DFT results

With SCAN, we obtain for tungsten mononitride (P6_3mc) (+1.6% biaxial strain in the (0001) plane, other dimensions held) a calculated band gap of 0.0 eV.
Calculations on YMnFeSi2 (F222) (at 12 GPa) with DFT-PBEsol yield a calculated band gap of 0.0 eV.
Calculations on Sr3Al3Si2SbO14 (P321) (-1.5% biaxial strain in the (0001) plane) with AM05 yield a calculated band gap of 4.3 eV.
Calculations on In3Te4 (R-3m) (+0.8% uniaxial strain along [1-100]) with r2SCAN+D3(BJ) yield a calculated band gap of 0.0 eV.
With r2SCAN+D3(BJ), we obtain for ordered GaI0.5Br0.5 (C2/m) a calculated band gap of 0.8 eV.
With rVV10, we obtain for C8H12N4 (P-1) (+2.4% uniaxial strain along [001]) a calculated band gap of 2.9 eV.
Experimentally, Ta3Sn (Pm-3n) has a band gap of 0 eV (A15, a metal, no gap). Calculations on A15 Ta3Sn with M06-SX yield a calculated band gap of 0.0 eV.
Calculations on C12H16CdN2Te8 (C2/m) with HSE06+D3(BJ) yield a calculated band gap of 0.0 eV.
Calculations on ordered Cd0.5Mg0.5Se (Pmmn) with rev-vdW-DF2 yield a calculated band gap of 0.1 eV.
With rVV10, we obtain for Sn2H2Cl4 (P2_1/c) (+2% biaxial strain in the (001) plane) a calculated band gap of 2.8 eV.
With PBEsol+SOC, we obtain for LuF3 (P63/m) a calculated band gap of 7.3 eV.
Calculations on Ga5N2PAs2 (Imm2) with DFT-r2SCAN yield a calculated band gap of 0.0 eV.
With DFT-HSE06, we obtain for rubidium iron fluoride (Rb2FeF5) (P4/mmm) (+3% uniaxial strain along [001]) (remark: doubtful: two programs disagree under PBEsol) a calculated band gap of 4.7 eV.
Calculations on iridium palladium nickel silicide (IrPd2NiSi4) (Pm) with optB88-vdW yield a calculated band gap of 0.0 eV.
With DFT-r2SCAN, we obtain for In4TeS3 (Pm) a calculated band gap of 1.4 eV.
With optB88-vdW, we obtain for C7H13Cl2N (P2_12_12_1) a calculated band gap of 4.8 eV.
Calculations on LiLu2NbO6 (P21/c) with HISS+SOC yield a calculated band gap of 6.0 eV.
Experiment gives HgTe (zincblende, F-43m) at ambient pressure a band gap of 0.0 eV (298 K, zero-gap, direct). Calculations on HgTe (P63/mmc) (at 1 GPa) with DFT-HSE06 (remark: doubtful: it relaxed to a cell whose proportions differ from the given one's by over 8%) yield a calculated band gap of 0.0 eV.
With DD-r2SCANH+SOC, we obtain for C4H4I2ZnN2 (C2/c) (on the lattice of C4H4I2HgN2) a calculated band gap of 3.7 eV.
With r2SCAN50, we obtain for Cs2AgCuTe2 (P-6m2) a calculated band gap of 3.7 eV.
Calculations on Ag2ZnSnS2Te2 (Fmm2) with DFT-r2SCAN yield a calculated band gap of 0.0 eV.
With DFT-HSE06, we obtain for In7Ge5 (Pmm2) a calculated band gap of 0.0 eV.
Calculations on intermetallic Ir7Pd2 (P-62m) (on the lattice of Ni7Pd2) with DFT-PBEsol yield a calculated band gap of 0.0 eV.
With WC, we obtain for intermetallic MnPtNiSn (F-43m) (at 4 GPa) a calculated band gap of 0.0 eV.
With DFT-HSE06, we obtain for intermetallic TiAlMo5 (Fmm2) (at 1.5 GPa) a calculated band gap of 0.0 eV.
With WC, we obtain for intermetallic Nb3Cr2 (P4/mmm) a calculated band gap of 0.0 eV.
When unstrained La2Sn2O7 (pyrochlore, Fd-3m) is measured, the band gap is 4.5 eV. Calculations on lanthanum stannate pyrochlore (+2.25% shear strain between [001] and [110]) with DFT-HSE06 yield a calculated band gap of 4.5 eV.
When unstrained YbB12 (cubic UB12-type, Fm-3m) is measured, the band gap is 0.01 eV (high-resolution photoemission spectroscopy). With DFT-HSE06, we obtain for YbB12 (Fm-3m) (on the lattice of PuB12) a calculated band gap of 0.0 eV.
Calculations on intermetallic Hf4Ru3Co (Pmmm) (+1% biaxial strain in the (001) plane) with MS0 yield a calculated band gap of 0.0 eV.
With TASK, we obtain for In5Ga3Se7S (P3m1) (+2.4% biaxial strain in the (0001) plane, other dimensions held) a calculated band gap of 1.2 eV.
With PBEsol+DMFT, we obtain for iridium nickel silicide (Ir3NiSi2) (I-42d) a calculated band gap of 0.0 eV.
With GLLB-SC, we obtain for NaTaI6 (C2/m) a calculated band gap of 1.9 eV.